Simulation summary

Task: estimate the GGA-PBE result for Y2Fe14B (P42/mnm).
Answer: longitudinal speed of sound 5.76 km/s, transverse speed of sound 3.19 km/s and Debye temperature 446 K
When it is measured, the Debye temperature is 429 K (298 K).

Q: What does rev-vdW-DF2 give for CdSb-type ZnSb?
A: The longitudinal speed of sound is 3.73 km/s, the transverse speed of sound is 2.15 km/s and the Debye temperature is 243 K.
Measurements on it find a longitudinal speed of sound of 3.91 km/s (at room temperature, from ultrasonic elastic constants), a transverse speed of sound of 2.245 km/s (300 K, Hill average of the ultrasonic elastic constants of Balazyuk et al.) and a Debye temperature of 248 K (orthorhombic ZnSb, single crystal, calorimetric, heat capacity).

Task: estimate the r2SCAN meta-GGA result for alpha-NbO2.
Answer: longitudinal speed of sound 7.81 km/s, transverse speed of sound 3.94 km/s and Debye temperature 575 K
When it is measured, the longitudinal speed of sound is 7.832 km/s (tetragonal, 296 K, Hill average from single-crystal constants, ultrasonic pulse), the transverse speed of sound is 4.041 km/s (tetragonal, 296 K, Hill average from single-crystal constants, ultrasonic pulse) and the Debye temperature is 597 K (from elastic constants, from low-temperature ultrasonic elastic constants).

Task: estimate the BLYP result for Pt (Fm-3m).
Answer: longitudinal speed of sound 3.51 km/s, transverse speed of sound 1.25 km/s and Debye temperature 165 K
In experiments on it, the longitudinal speed of sound is 3988 m/s, or 3.988 km/s (polycrystal, 293 K), the transverse speed of sound is 1730 m/s (293 K) and the Debye temperature is 230 K (moderate-temperature value).

Task: estimate the vdW-DF2 result for γ-Si3N4 (Fd-3m).
Answer: longitudinal speed of sound 12.3 km/s, transverse speed of sound 7.86 km/s and Debye temperature 1232 K
When it is measured, the longitudinal speed of sound is 12.55 km/s (cubic spinel (gamma), ceramic, Brillouin scattering) and the transverse speed of sound is 7.84 km/s (cubic spinel (gamma), ceramic, Brillouin scattering). When Si3N4 (amorphous) is measured, the Debye temperature is 985 K.

Q: What does vdW-DF-cx give for antifluorite Mg2Pb?
A: The longitudinal speed of sound is 3.71 km/s, the transverse speed of sound is 2.23 km/s and the Debye temperature is 245 K.
In the lab, Mg2Pb (Fm-3m) shows a Debye temperature of 274 K.

Task: estimate the GGA-PBE result for spinel HgCr2Se4.
Answer: longitudinal speed of sound 3.89 km/s, transverse speed of sound 1.94 km/s and Debye temperature 227 K
Experiment gives it a Debye temperature of 540 K (spinel, high temperature range).

Q: What does revPBE give for EuO (Fm-3m)?
A: The longitudinal speed of sound is 4.46 km/s, the transverse speed of sound is 2.65 km/s and the Debye temperature is 341 K.
Experiment gives it a Debye temperature of 353 K.

Task: estimate the optB86b-vdW result for C15 RbBi2.
Answer: longitudinal speed of sound 2.48 km/s, transverse speed of sound 1.19 km/s and Debye temperature 120 K
As measured, it has a Debye temperature of 127 K (single crystal, calorimetric, low-temperature specific heat).

Q: What does rev-vdW-DF2 give for Hf2InC MAX phase (P63/mmc)?
A: The longitudinal speed of sound is 4.80 km/s, the transverse speed of sound is 2.89 km/s and the Debye temperature is 366 K.
In experiments on Hf2InC (P63/mmc), the Debye temperature is 330 K (211 MAX phase, calorimetric).

Q: What does r²SCAN+rVV10 give for alpha-Bi2O3 (P21/c)?
A: The longitudinal speed of sound is 3.43 km/s, the transverse speed of sound is 1.87 km/s and the Debye temperature is 240 K.
Measurements on it find a Debye temperature of 316 K (α).

Task: estimate the MS2 result for RuIn3 (P42/mnm).
Answer: longitudinal speed of sound 4.52 km/s, transverse speed of sound 2.57 km/s and Debye temperature 301 K
When it is measured, the Debye temperature is 258 K (single crystal, calorimetric, specific heat).

Q: What does MS2 give for cubic LuH2?
A: The longitudinal speed of sound is 4.47 km/s, the transverse speed of sound is 2.60 km/s and the Debye temperature is 391 K.
Experiment gives it a Debye temperature of 361 K.

Q: What does r²SCAN+D3 give for LaTe3 (Cmcm)?
A: The longitudinal speed of sound is 3.30 km/s, the transverse speed of sound is 1.88 km/s and the Debye temperature is 186 K.
Experiment gives it a Debye temperature of 180.4 K (single crystal, calorimetric, relaxation calorimetry).

Q: What does r²SCAN+D3 give for TmNi2B2C (I4/mmm)?
A: The longitudinal speed of sound is 6.14 km/s, the transverse speed of sound is 3.16 km/s and the Debye temperature is 477 K.
Experiment gives TmNi2B2C (phase not stated) a Debye temperature of 320 K (1.5 to 400 K, calorimetric, specific heat).

Q: What does revPBE give for rock-salt RbI (Fm-3m)?
A: The longitudinal speed of sound is 2.03 km/s, the transverse speed of sound is 1.15 km/s and the Debye temperature is 98.0 K.
Measurements on it find a longitudinal speed of sound of 2.25 km/s (at 298 K), a transverse speed of sound of 1.198 km/s (298 K) and a Debye temperature of 103 K.

Task: estimate the AM05 result for tetragonal TiRh.
Answer: longitudinal speed of sound 5.72 km/s, transverse speed of sound 2.55 km/s and Debye temperature 351 K
Experiment gives TiRh (phase not stated) a Debye temperature of 383 K (calorimetric).

Q: What does AM05 give for rhombohedral Sb (R-3m)?
A: The longitudinal speed of sound is 3.44 km/s, the transverse speed of sound is 2.09 km/s and the Debye temperature is 211 K.
When it is measured, the longitudinal speed of sound is 3.4 km/s, the transverse speed of sound is 1800 m/s, or 1.8 km/s (295 K) and the Debye temperature is 211 K (rhombohedral).

Q: What does r2SCAN meta-GGA give for Co2Al5 (P63/mmc)?
A: The longitudinal speed of sound is 7.72 km/s, the transverse speed of sound is 4.62 km/s and the Debye temperature is 638 K.
Measurements on it find a Debye temperature of 601 K (single crystal, calorimetric, relaxation calorimetry).

Q: What does vdW-DF2 give for chalcopyrite CuInSe2 (I-42d)?
A: The longitudinal speed of sound is 3.63 km/s, the transverse speed of sound is 1.89 km/s and the Debye temperature is 204 K.
In the lab, it shows a longitudinal speed of sound of 3.77 km/s (diamond-like, literature experiment), a transverse speed of sound of 2.1 km/s (diamond-like, literature experiment) and a Debye temperature of 222 K.

Q: What does AM05 give for layered LiVO2 (R-3m)?
A: The longitudinal speed of sound is 7.70 km/s, the transverse speed of sound is 4.38 km/s and the Debye temperature is 715 K.

Q: What does vdW-DF-cx give for Ca2CuO3 (Immm)?
A: The longitudinal speed of sound is 7.02 km/s, the transverse speed of sound is 3.99 km/s and the Debye temperature is 562 K.
Experimentally, Ca2CuO3 (Immm) has a Debye temperature of 513 K (polycrystal, calorimetric, heat capacity fit).

Task: estimate the optB88-vdW result for auricupride (Cu3Au).
Answer: longitudinal speed of sound 4.06 km/s, transverse speed of sound 1.88 km/s and Debye temperature 261 K
Experimentally, Cu3Au (Pm-3m) has a Debye temperature of 284 K.

Q: What does BLYP give for Ti2AlN (P63/mmc)?
A: The longitudinal speed of sound is 8.22 km/s, the transverse speed of sound is 5.02 km/s and the Debye temperature is 690 K.
Experiment gives it a longitudinal speed of sound of 8700 m/s (211 MAX phase), a transverse speed of sound of 5.328 km/s (polycrystal, resonant ultrasound spectroscopy) and a Debye temperature of 692 K (211 MAX phase, calorimetric).